NiMnO3 in C2/m, (001) surface by the study of adsorption in HSE06 (starting from r²SCAN's structures) → HSE06 adsorption energy of OH 0.69 eV
Cs2PdTl2 in I4/mmm by optB86b-vdW → calculated bandgap energy 0.00 eV
La3SnC(103) in Pnma by r²SCAN → γ_surf 0.76 J/m^2
K3WO5 in Cmc2_1 by r²SCAN+U → calculated minimum vertical gap between the valence and conduction bands 1.68 eV
rock-salt PrN by r²SCAN → theoretical density 7.25 g cm⁻³; vs experiment: density = 7.49 g/cm³ (cubic, theoretical (fully dense) density)
Na3GaO(O2)2 in P-1 by HSE → calculated bandgap energy 4.43 eV
PbCu2O2 in C2/c, N_O by the study of a defect (r²SCAN, against HSE06's band edges) → defect formation enthalpy at mid-gap EF under the growth conditions most favourable to the defect 3.06 eV
AcI3 in P6_3/mmc by DD-RSH-CAM with spin-orbit coupling → calculated bandgap energy 4.12 eV
Rb2NaLiCa4I12 in P2_1/c by r²SCAN+rVV10 → shear modulus 8 GPa, elastic modulus (E) 21 GPa
CeCoSi2 in Cmcm by r²SCAN → compression modulus 119 GPa
Cu16Al16GeTe16S15 in P1 by B3LYP → calculated band gap with SOC 1.40 eV, theoretical density 4.33 g cm⁻³, formation energy with respect to competing phases 70 meV atom⁻¹
LiCa2InAs2Te in C2/m by r²SCAN+rVV10 → mean atomic volume 25.3 Å3/atom
CsNdTe2(10-14) in R-3m, atoms: as cut by r²SCAN+rVV10 (remark: 4f levels left out) → semilocal ionization energy 4.41 eV, electron affinity Eea calculated with a semilocal XC functional 2.97 eV
NaSn2F5 in P4_2/nbc by r²SCAN → mean atomic volume 17.2 Å3/atom; vs experiment: volume = 17.40 Å³/atom (diffraction)
Be2TeS in Pna2_1 by r²SCAN+rVV10 → heat of formation -0.78 eV/atom
Ga2Si2O7 in P2_1/c by r²SCAN → mean atomic volume 10.9 Å3/atom
Ti3CuAu2 in P4/nmm by r²SCAN → heat of formation -0.34 eV/atom
LiCa2ICl3F in P-1 by r²SCAN+rVV10 → theoretical density 2.45 g cm⁻³, formation energy with respect to competing phases 103 meV atom⁻¹, cohesive energy 4.19 eV/atom
Nb14S5 in Pnma by r²SCAN → heat of formation -0.65 eV/atom
Mo2GaN in P6_3/mmc by GGA-PBEsol → calculated bandgap energy 0.00 eV
BaLa5Ni4B4ON5 in P4/mmm by r²SCAN+rVV10 → heat of formation -1.29 eV/atom
Ti5Ta2Si2N10 in R-3m by r²SCAN → heat of formation -1.59 eV/atom
CaY6TcSi8O28 in P1 by r²SCAN → shear modulus 60 GPa, elastic modulus (E) 152 GPa
CaAgPO4(111) in Cmcm by r²SCAN (remark: may be polar) → γ_surf 1.06 J/m^2